Within r²SCAN, MAX-phase V₂GaN (treated as non-magnetic) is found to have a V/N of 11.5 Å³/atom.

Mo₃NiB₃ (space group Cmcm) was studied in r²SCAN, where its V/N equals 10.2 Å³/atom.

Within r2SCAN+rVV10, Sr₂ScRuO₆ (space group C2/m) is found to have a V/N of 12.5 Å³/atom.

AgCuCdSiS4 (space group I-4) was studied in r2SCAN+rVV10, where its V/N equals 20.3 Å³/atom.

Within r²SCAN, KPd5As3 (space group Cmcm) is found to have a V/N of 18.7 Å³/atom.

Within r2SCAN+rVV10, fluorite CdF2 (space group Fm-3m) is found to have a V/N of 12.9 Å³/atom. Measurements on CdF2 (Fm-3m) find a volume of 13.03 Å³/atom (diffraction).

Within r2SCANh, Ca₈Mg₈SbO₄(AsO₄)₇F₈ (space group C2) is found to have a V/N of 12.2 Å³/atom.

In₄As₃P (space group Pmm2) was studied in r2SCAN+rVV10, where its V/N equals 27.4 Å³/atom.

Within r2SCAN+rVV10, Al₂BiSb (space group I4̄2d) is found to have a V/N of 30.5 Å³/atom.

Within r²SCAN, NbGeAs (space group P4/nmm) is found to have a V/N of 17.0 Å³/atom.

Within r2SCAN+U+rVV10, Na2Mn(SO4)2 (space group C2/c) is found to have a V/N of 11.9 Å³/atom.

Within r2SCAN+rVV10, Bi₂SnTe₄ (space group R3̄m) is found to have a V/N of 34.6 Å³/atom.